Simulation summary

Fe1 Ru16 Si15 (Fm$\bar{3}$m), (100) face by r2SCAN meta-GGA => surface energy 2.44 J/m²
Mg1 Se3 Zn2 (Cc), Sb atom occupying a Se lattice site ($\mathrm{Sb_{Se}}$) by the study of a defect (r²SCAN, against HSE06's band edges, with one trapped carrier's self-interaction removed) => defect's formation energy in mid-gap, under the growth that favours it 1.29 eV
NiAs-type PtSb (P63/mmc) by r²SCAN+rVV10 => volume 20.6 Å³ per atom [lab value: volume = 20.10 Å³/atom (diffraction)]
HgZn2Te3 (Cc), (010) surface by r2SCAN meta-GGA (remark: on (010), next to Hg and Te) => barrier to splitting gaseous H2 in r2SCAN 1.231 eV, energy of H2's fragments side by side in r2SCAN 0.95 eV, transition-state energy for splitting H2 in r2SCAN 1.23 eV